Simulation summary

Crystal; Space group; Case; Theory; Remark; Volume [Å³/atom]; experiment
PbSn3Se2S2; Cmmm; -; LDA; -; 24.9; -
Co3Si; No. 194; (10-10)-plane biaxial strain: +3%; HSE06; -; 10.4; -
GeMg2SiSr2; No. 99; -; PET-OMAD-S (machine-learned potential); -; 25.3; -
SrRu2Si2; I4/mmm; -; PBEsol; doubtful: it relaxed to a cell whose proportions differ from the given one's by over 8%; 17.7; -
AlAsGa2Te3; No. 8; -; LDA; -; 27.5; -
Ga3InPSb3; No. 160; -; rev-vdW-DF2; -; 29.1; -
La2AuAl7; P-4m2; -; PBEsol; -; 20.5; -
Bi2OSr4; No. 139; -; r2SCAN; -; 31.6; -
C5GeSi5Sn; No. 156; (0001)-plane biaxial strain: +0.8%; HSE06; -; 12.6; -
Ra2ZrSnO6; Fm-3m; -1% biaxial strain in the (001) plane; PET-MAD-S 1.6 (machine-learned potential); -; 15.1; -
S2Si; No. 154; -; r2SCAN; -; 21.7; S2Si (I-42d): volume = 21.34 Å³/atom (diffraction)
Fe3PbSb2; P-6m2; -; r2SCAN; -; 19.7; -
GdSc3In2N6; P3m1; -; HSE06; -; 12.4; -
InGaSe2I2; Cm; -; HSE06+D3(BJ); -; 31.2; -
CdBe3Te4; Pmm2; -; PBEsol; -; 24.7; -
Al2GaNP2; No. 44; under 1.5 GPa pressure; r2SCAN; -; 16.5; -
Ga3InN4; No. 6; -; LDA; -; 12.3; -
Au4Si; No. 121; under uniaxial strain of -1.5% in the [110] direction; HSE06; -; 18.0; -
GaMgZn; No. 194; -; vdW-DF3-opt1; -; 17.3; -
In2Ga3PAs4; R3m; -; optB88-vdW; -; 25.4; -
K2CrO2; P-3m1; -; r²SCAN+rVV10; -; 18.7; -
HgIn2Se3Te; No. 8; -; HSE06; -; 31.3; -
GeSc; No. 63; -; PBEsol; -; 18.6; -
NNi2Si2Sr; No. 139; -; HSE06; -; 14.3; -